DFT results

| Formula | Space group | System | Functional | Remark | Result | experimental value |
|---|---|---|---|---|---|---|
| Ti3Co3GeSi2 | P-6 | - | DFT (LDA) | - | density of states within about 0.2 eV of the Fermi energy 0.779 states/eV per atom | - |
| La2NiCuGe2 | P-6m2 | +1% biaxial strain in the (0001) plane | BEEF-vdW | - | density of states within about 0.2 eV of the Fermi energy 0.769 states/eV per atom | - |
| Zr5Ni2Pt | P-4m2 | - | GAM | - | density of states within about 0.2 eV of the Fermi energy 1.006 states/eV per atom | - |
| PdZn8 | I4/mmm | - | DFT-PBEsol | - | density of states within about 0.2 eV of the Fermi energy 0.248 states/eV per atom | - |
| MoV2C | Cmcm | - | DFT-PBEsol | - | density of states within about 0.2 eV of the Fermi energy 0.515 states/eV per atom | - |
| Ti3Nb3Ge4 | Amm2 | -2% biaxial strain in the (001) plane | DFT-PBEsol | - | density of states within about 0.2 eV of the Fermi energy 0.394 states/eV per atom; total energy per atom referenced to zero strain 13.12 meV/atom; mean in-plane normal stress in the tension-positive convention -6.645 GPa | - |
| Ti2W5 | C2/m | -1.6% uniaxial strain along [010] | DFT-PBEsol | - | density of states within about 0.2 eV of the Fermi energy 0.787 states/eV per atom; total energy per atom referenced to zero strain 4.122 meV/atom; σ (uniaxial, tension positive) -5.030 GPa | - |
| CoFeAl | I4mm | - | DFT-PBEsol | - | density of states within about 0.2 eV of the Fermi energy 0.653 states/eV per atom; Fermi-surface average of vF 3.121 10⁵ m/s; degree of spin polarisation around EF -33.57 %; largest local spin magnetic moment μ_spin 2.054 μ_B; magnetocrystalline anisotropy energy (positive for an easy axis) 0.098 meV/atom; Ku 1.372 MJ/m³ | - |
| Hf2NbMn3 | R-3m | - | HSE03 | - | density of states within about 0.2 eV of the Fermi energy 0.705 states/eV per atom; degree of spin polarisation around EF 5.30 %; largest local spin magnetic moment μ_spin 3.721 μ_B | - |
| TiZr2Cu | P4mm | - | DFT-HSE06 | - | density of states within about 0.2 eV of the Fermi energy 0.418 states/eV per atom; Fermi-surface average of vF 3.387 10⁵ m/s | - |
| MnCoGe | P63/mmc | - | DFT-PBEsol | - | density of states within about 0.2 eV of the Fermi energy 0.796 states/eV per atom; degree of spin polarisation around EF -11.63 %; largest local spin magnetic moment μ_spin 2.487 μ_B | ordered moment = 2.4 μB (hexagonal Ni2In-type, for Mn, NMR) |
| SnPt2SSe5 | P3m1 | - | DFT (LDA) | doubtful: it relaxed to a cell whose proportions differ from the given one's by over 8% | density of states within about 0.2 eV of the Fermi energy 0.178 states/eV per atom | - |
| LuCoAl2 | Cmcm | - | DFT-PBEsol | - | density of states within about 0.2 eV of the Fermi energy 0.669 states/eV per atom; modulus of rigidity (Hill average) 54.16 GPa; modulus of elasticity (Hill average) 138.7 GPa; Poisson's ratio (Voigt–Reuss–Hill average) 0.281; polycrystalline P-wave velocity 4.937 km s⁻¹; polycrystalline shear wave velocity 2.726 km s⁻¹ | - |
| Y4Ag3Zn | P4/mmm | +2% biaxial strain in the (001) plane, other dimensions held | DFT-r2SCAN | - | density of states within about 0.2 eV of the Fermi energy 0.647 states/eV per atom; total energy per atom referenced to zero strain 8.628 meV/atom; mean in-plane normal stress in the tension-positive convention 2.865 GPa | - |
| PdCu5P | P4/mmm | - | revTPSS | - | density of states within about 0.2 eV of the Fermi energy 0.420 states/eV per atom | - |
| Ti8Ru | I4/mmm | at 12 GPa | DFT-r2SCAN | - | density of states within about 0.2 eV of the Fermi energy 1.519 states/eV per atom | - |
| Nb2VNi | Ama2 | +0.8% uniaxial strain along [010] | DFT-r2SCAN | - | density of states within about 0.2 eV of the Fermi energy 1.287 states/eV per atom; total energy per atom referenced to zero strain 0.652 meV/atom; σ (uniaxial, tension positive) 1.625 GPa | - |
| RbMnS2 | I-4m2 | - | DFT (LDA) | not the ground state | density of states within about 0.2 eV of the Fermi energy 0.907 states/eV per atom; Fermi-surface average of vF 2.647 10⁵ m/s; largest local spin magnetic moment μ_spin 0.000 μ_B | - |
| Ba3Ge4 | Immm | at 6 GPa | N12 | - | density of states within about 0.2 eV of the Fermi energy 0.574 states/eV per atom | - |
| 1T-TaS2 | - | -1.5% uniaxial strain along [11-20] | rMS-RPBEl | - | density of states within about 0.2 eV of the Fermi energy 0.483 states/eV per atom; Fermi-surface average of vF 5.451 10⁵ m/s | - |
| Nb6MnAl | Pm-3 | - | DFT-r2SCAN | - | density of states within about 0.2 eV of the Fermi energy 0.619 states/eV per atom; modulus of rigidity (Hill average) 75.90 GPa; modulus of elasticity (Hill average) 200.4 GPa; c11 353.0 GPa; c12 102.3 GPa; c44 53.59 GPa | - |
| α-WB | I41/amd | +0.5% biaxial strain in the (110) plane | DFT-r2SCAN | - | density of states within about 0.2 eV of the Fermi energy 0.284 states/eV per atom; total energy per atom referenced to zero strain 1.190 meV/atom; mean in-plane normal stress in the tension-positive convention 3.745 GPa | - |
| ordered Mo1.5W1.5Si | R32 | - | DFT-r2SCAN | - | density of states within about 0.2 eV of the Fermi energy 0.432 states/eV per atom | - |
| Nb2WMo4 | Fmm2 | at 2 GPa | DFT-r2SCAN | - | density of states within about 0.2 eV of the Fermi energy 0.520 states/eV per atom | - |